Crystal, Space group, Case, Theory, Remark, Result, measured
Rb2MnBr4, Fmmm, -1% uniaxial strain parallel to [001], DFT-HSE06, -, largest local magnetic moment (spin contribution) 4.510 μ_B, -
CaLa2MnO6, R-3, -, DFT-PBEsol, -, largest local magnetic moment (spin contribution) 2.685 μ_B; magnetocrystalline anisotropy K per atom (K > 0 for an easy axis) 0.009 meV/atom; E_MCA/V (easy axis positive) 0.108 MJ/m³; mL (most magnetic element) -0.023 μ_B, -
BaCaMnO4, I4mm, on the lattice of BaSrMnO4, PBEsol+U, -, largest local magnetic moment (spin contribution) 3.036 μ_B, -
CoPd5, Cmmm, ↑↑ spin arrangement, DFT-PBEsol, -, largest local magnetic moment (spin contribution) 2.111 μ_B; DOS within ~0.4 eV of EF 1.365 states/eV per atom; spin polarization near EF -46.00 %, -
SrCrF4, I4/mcm, AFM stacking of FM (101) layers, LDA+U, -, largest local magnetic moment (spin contribution) 3.567 μ_B, -
CdLa2MnO6, R-3, on the lattice of MgLa2MnO6, DFT-HSE06, -, largest local magnetic moment (spin contribution) 2.631 μ_B, -
Mg2MnWO6, P21/c, AFM stacking of FM (001) layers, GAM, -, largest local magnetic moment (spin contribution) 4.507 μ_B; total energy relative to the ferromagnetically initialized calculation -1.58 meV per Mn atom, -
Na2ScTiO4, P2/m, -, DFT-HSE06, -, largest local magnetic moment (spin contribution) 0.860 μ_B, -
V2Ti2O7, Fd-3m, -, PBEsol+SOC, -, largest local magnetic moment (spin contribution) 1.909 μ_B; maximum absolute local orbital moment 0.051 μ_B, -
Na3Li3Zn2NiO6, P31m, -, DFT-HSE06, -, largest local magnetic moment (spin contribution) 1.648 μ_B, -
Ba2PrRuO6, P4/mmm, P4/mmm order with 67% unlike pairs, DFT-HSE06, -, largest local magnetic moment (spin contribution) 1.530 μ_B, "Ba2PrRuO6 (P21/c): ordered moment = 2.2 μB (for Pr, give or take 0.1, at 7 K, by neutron diffraction)"
RbCr5S8, C2/m, +1% biaxial strain in the (001) plane, DFT-PBEsol, -, largest local magnetic moment (spin contribution) 2.656 μ_B; strain energy per atom 1.496 meV/atom; average in-plane stress (σxx + σyy)/2 (tensile > 0) 1.316 GPa, -
C16H24Br4CuN2, C2, -, DFT (LDA), -, largest local magnetic moment (spin contribution) 0.412 μ_B, -
KMoBr6, R-3m, -, PBEsol+SOC, -, largest local magnetic moment (spin contribution) 0.871 μ_B; maximum absolute local orbital moment 0.101 μ_B, -
NaCrHfTe4, Cm, AFM stacking of FM (001) layers, DFT-PBEsol, -, largest local magnetic moment (spin contribution) 2.984 μ_B; ΔE vs. ferromagnetic start -4.20 meV per Cr atom, -
Hf2CoN2, I4/mmm, -, PBEsol+SOC, doubtful, largest local magnetic moment (spin contribution) 0.230 μ_B, -